Calculated properties

At the r2SCAN level, ordered Sn$_{0.375}$Ge$_{0.25}$Si$_{0.375}$ [P3m1, trigonal] (external pressure of 2 GPa) shows a volume per atom of 25.2 Å3/atom.

According to PBEsol, CoCu [Pm-3m, cubic] has a volume per atom of 10.9 Å3/atom.

According to PBEsol, Ba$_2$ZrGeO$_6$ [P4/mmm, tetragonal] has a volume per atom of 13.2 Å3/atom.

According to MACE-MPA-0 (machine-learned potential), TaNbInB [P-3m1, trigonal] has a volume per atom of 16.5 Å3/atom.

At the r2SCAN level, NiLi$_8$ [I4/mmm, tetragonal] shows a volume per atom of 16.9 Å3/atom.

According to PBEsol, TiSn$_3$S$_7$Se [R3m, rhombohedral] (under uniaxial strain of +2% in the [0001] direction) has a volume per atom of 22.9 Å3/atom.

According to r²SCAN+rVV10, VRh$_7$ [P-6m2, hexagonal] has a volume per atom of 13.5 Å3/atom.

According to rev-vdW-DF2, SbSeBr [P3m1] (P3m1 order with 12% unlike pairs) has a volume per atom of 29.5 Å3/atom.

According to PBEsol, Nb3WMo4 [P4/mmm] has a volume per atom of 16.1 Å3/atom.

According to PBEsol, TiMnO$_3$-II ((0001) biaxial strain, ε = -1.6%) has a volume per atom of 10.3 Å3/atom. In experiments on unstrained TiMnO3 (R-3), the volume is 10.89 Å³/atom (diffraction).

At the r2SCAN level, Ti$_2$TaSi$_3$ [Cmmm, orthorhombic] shows a volume per atom of 14.9 Å3/atom.

According to MACE-MPA-0 (machine-learned potential), LaScP$_2$ [R-3m, rhombohedral] has a volume per atom of 22.8 Å3/atom.